{"compound": "rock-salt titanium(III) nitride", "system": "uniaxially strained by -2% along [001]", "method": "GFN1-xTB (tight binding)", "energy relative to the unstrained cell [meV/atom]": 3.171, "uniaxial stress, positive in tension [GPa]": -5.786}
{"compound": "AlYLa2O6", "space_group": "#148", "method": "PBEsol", "formation energy [eV per atom]": -3.4}
{"compound": "AlGaO3", "space_group": "#8", "system": "[001], [010] shear strain component = +2.4%", "method": "LDA", "hole mass (harmonic mean over directions) [m_e]": 3.267}
{"compound": "molybdenum monophosphide", "space_group": "#187", "system": "at a pressure of 4.5 GPa", "method": "PBE", "resistivity times mean free path, ρλ (in the basal plane) [10⁻¹⁶ Ω m²]": 12.61, "resistivity times mean free path, ρλ (along c) [10⁻¹⁶ Ω m²]": 8.985}
{"compound": "Na5Au3O4", "space_group": "#139", "method": "PBE+D3(BJ)", "remark": "doubtful: it includes the strain energy of another functional's geometry", "formation energy [eV per atom]": -0.9}
{"compound": "TiHfPb2O6", "space_group": "#123", "system": "initial space group P4/mmm", "method": "PBEsol", "formation energy [eV per atom]": -2.5}
{"compound": "Lu2TaNbO8", "space_group": "P2", "system": "-2.25% uniaxial strain along [100]", "method": "PBE", "lattice constant a [Å]": 4.986, "lattice constant b [Å]": 5.792, "lattice constant c [Å]": 5.281, "density [g/cm³]": 8.201, "mean distance to the nearest neighbour [Å]": 1.976, "shortest distance from Lu to its first shell of neighbours [Å]": 2.190}
{"compound": "Cu2Sb-type dimanganese antimonide", "system": "uniaxially strained by +3% along [001]", "method": "PBEsol", "density of states within about 0.4 eV of the Fermi level [states/eV per atom]": 0.862, "largest spin moment on one atom [μB]": 3.272, "measured": "unstrained Mn2Sb (Cu2Sb type, P4/nmm): ordered moment 2.13 μB (for Mn, Mn I site)"}
{"compound": "zinc tin trioxide", "space_group": "#12", "system": "uniaxially strained by +3.6% along [010]", "method": "MACE-MPA-0+D3(BJ) (machine-learned potential)", "energy relative to the unstrained cell [meV/atom]": 9.444, "uniaxial stress, positive in tension [GPa]": 6.705}
{"compound": "W3NbS3Se5", "space_group": "#6", "system": "+2.4% (001) biaxial strain", "method": "PBE+D3(BJ)", "volume [Å³ per atom]": 20}
{"compound": "HfSnS2Se2", "system": "sheet, +3% uniaxial strain in its plane, at right angles to a shortest lattice vector, other dimensions held", "method": "PBE", "remark": "doubtful", "work function [eV]": 5.9}
{"compound": "triniobium germanide", "space_group": "#221", "method": "PBEsol", "formation energy [eV per atom]": -0.2}
{"compound": "Mo2PtAg", "space_group": "Pmm2", "system": "-3.6% uniaxial strain along [010]", "method": "EAM (force field)", "volume [Å³ per atom]": 16}
{"compound": "zinc-blende gallium(III) antimonide", "space_group": "#216", "method": "r²SCAN", "calculated smallest direct gap [eV]": 0.390, "measured": "band gap 0.7 eV (ZnS type, 298 K)"}
{"compound": "ZnAg", "space_group": "#166", "method": "LDA", "volume [Å³ per atom]": 15, "measured": "ZnAg (Pm-3m): volume 15.72 Å³/atom (diffraction)"}
{"compound": "antifluorite dilithium telluride", "system": "uniaxially strained by -1.5% along [001]", "method": "PBEsol", "static dielectric constant": 8}